First-principles data

Task: estimate the PBEsol result for Ni8GeSi7 (Cm) (-0.5% biaxial strain in the (001) plane).
Answer: atomic volume 11.9 Å³ per atom

Q: What does LDA give for AlGaPSb (Pmm2) (remark: doubtful: the gap is so narrow that the bands may be inverted)?
A: The conduction-band effective mass is 0.15 mₑ.

Q: What does PBEsol give for MgSiO3 (C2/m) (+1.5% uniaxial strain along [010])?
A: The direction-averaged hole mass mh (harmonic mean) is 2.598 mₑ, the E(ε) − E(0) is 2.082 meV per atom and the longitudinal stress in uniaxial tension (+) or compression (−) is 4.355 GPa.

Task: estimate the r2SCAN0 result for aluminum gallium arsenide (AlGaAs2) (Cm).
Answer: calculated bandgap energy 2.58 eV

Task: estimate the RPBE result for an atomically thin sheet of GaOCl.
Answer: electron affinity χ 6.74 eV

Task: estimate the r2SCAN result for cesium thallium titanium hydride (CsTlTiH6) (P3m1) (remark: doubtful).
Answer: conduction-band effective mass 5.97 mₑ

Task: estimate the PBE+D3(BJ) result for SiCO4 (Cmmm) (at 5 GPa).
Answer: calculated lowest direct bandgap 2.076 eV

Q: What does PBE give for MoW2Se9 (Cmmm)?
A: The calculated bandgap energy is 0.00 eV.

Q: What does PBE give for HfZr2SiO8 (Pmm2) (remark: doubtful: it includes the strain energy of another functional's geometry)?
A: The ΔHf is -2.94 eV/atom.

Q: What does PBE give for cobalt palladium silicide (CoPdSi2) (P4mm) (remark: doubtful)?
A: The DOS within ~0.2 eV of EF is 0.465 states/eV per atom.

Q: What does LDA give for cadmium mercury zinc sulfide (CdHgZnS3) (Imm2)?
A: The length of lattice vector a is 3.958 Å, the cell length b is 3.965 Å, the lattice constant c is 17.10 Å, the ρ is 5.874 g/cm3, the average nearest-neighbor distance ⟨dNN⟩ is 2.410 Å and the shortest S–neighbor distance in the first coordination shell is 2.324 Å.

Q: What does PBE give for barium calcium cadmium oxide (BaCaCd2O4) (P4/mmm) (on the lattice of SrCaCd2O4)?
A: The DOS within ~0.2 eV of EF is 0.093 states/eV per atom.

Task: estimate the LAK result for AuO2 (Fmmm) (+3% biaxial strain in the (001) plane).
Answer: DOS within ~0.2 eV of EF 0.842 states/eV per atom and mean Fermi speed 2.479 10⁵ m/s

Q: What does PBEsol give for silver cadmium aluminum sulfide (AgCd2AlS4) (Pmn2_1)?
A: The conduction-band effective mass is 0.17 mₑ.

Task: estimate the SevenNet-0 (machine-learned potential) result for indium gallium nitride (InGaN2) (P-4m2).
Answer: bulk elastic modulus 140 GPa

Q: What does r2SCAN give for hafnium tantalum titanium oxide (HfTaTi2O8) (Pmmm) (+1% biaxial strain in the (001) plane) (remark: doubtful: the run may have ended in a false, metastable or unconverged electronic or spin state)?
A: The DOS within ~0.4 eV of EF is 0.371 states/eV per atom, the spin polarisation near the Fermi level is 51.47 % and the E(ε) − E(0) is 4.163 meV per atom.

Task: estimate the GFN1-xTB (tight binding) result for Ti5C2N3 (C2/m) (+1.5% biaxial strain in the (001) plane).
Answer: atomic volume 9.6 Å³ per atom

Q: What does PBEsol give for tin silicide (SnSi5) (I-4m2) (-1.2% uniaxial strain along [100])?
A: The E(ε) − E(0) is 1.369 meV per atom and the longitudinal stress in uniaxial tension (+) or compression (−) is -1.661 GPa.

Task: estimate the PBEsol result for Ti2TaWAl8 (Imm2) (-0.75% uniaxial strain along [100]).
Answer: DOS within ~0.4 eV of EF 0.491 states/eV per atom, E(ε) − E(0) 0.450 meV per atom and longitudinal stress in uniaxial tension (+) or compression (−) -1.171 GPa

Q: What does PET-OMAD-S (machine-learned potential) give for lithium bismuth titanium oxide (LiBiTi2O6) (R3) (+1.5% biaxial strain in the (0001) plane)?
A: The atomic volume is 11.5 Å³ per atom.

Q: What does rigid-ion Morse (force field) give for magnesium aluminum oxide (MgAl2O4) (Imma)?
A: The total energy with respect to the R3m structure is -35.86 meV per atom.

Q: What does PBE give for Fe5Ni2 intermetallic (C2/m) (-2.4% biaxial strain in the (001) plane)?
A: The length of lattice vector a is 16.38 Å, the cell length b is 3.841 Å, the lattice constant c is 2.490 Å, the ρ is 8.441 g/cm3, the average nearest-neighbor distance ⟨dNN⟩ is 2.392 Å and the shortest Fe–neighbor distance in the first coordination shell is 2.380 Å.

Q: What does AM05 give for CsCl-type SiRu (Pm-3m) (+1.6% biaxial strain in the (001) plane, other dimensions held) (remark: without LO-TO splitting)?
A: The ω_max(Γ) is 220 cm-1.

Q: What does PET-OMat-S (machine-learned potential) give for Ti3Hf2CN4 (C2/m)?
A: The ΔHf is -1.62 eV/atom.

Q: What does r2SCAN give for Ta (Im-3m) (+1.5% biaxial strain in the (110) plane)?
A: The atomic volume is 18.3 Å³ per atom.
In experiments on unstrained Ta (Im-3m), the volume is 18.01 Å³/atom (diffraction).

Task: estimate the optB86b-vdW result for VHf3C2N2 (R3m).
Answer: calculated bandgap energy 0.00 eV

Q: What does r2SCAN give for B2 CoAl (Pm-3m) (+1% biaxial strain in the (110) plane)?
A: The softest optical mode frequency at q = 0 (negative if unstable) is 328.4 cm-1.

Task: estimate the PBEsol result for Ti2HfCN2 (Imm2).
Answer: length of lattice vector a 3.080 Å, cell length b 4.335 Å, lattice constant c 9.245 Å, ρ 8.455 g/cm3, average nearest-neighbor distance ⟨dNN⟩ 2.135 Å and shortest Hf–neighbor distance in the first coordination shell 2.168 Å

Q: What does PBE give for copper gallium sulfide (CuGaS2) (P3m1) (+2% biaxial strain in the (10-10) plane)?
A: The atomic volume is 19.9 Å³ per atom.
In experiments on unstrained CuGaS2 (I-42d), the volume is 18.75 Å³/atom (diffraction).

Q: What does RPBE+SOC give for an atomically thin sheet of SnGeSe4?
A: The electron affinity χ is 5.29 eV.

Task: estimate the PBE+U result for tungsten cobalt zinc oxide (W2CoZn2O8) (C2/c).
Answer: length of lattice vector a 19.43 Å, cell length b 5.870 Å, lattice constant c 5.372 Å and angle β between the conventional lattice vectors a and c 90.70 deg

Q: What does SevenNet-0 (machine-learned potential) give for Au3Ag2 intermetallic (P-3m1)?
A: The softest optical mode frequency at q = 0 (negative if unstable) is 25.98 cm-1.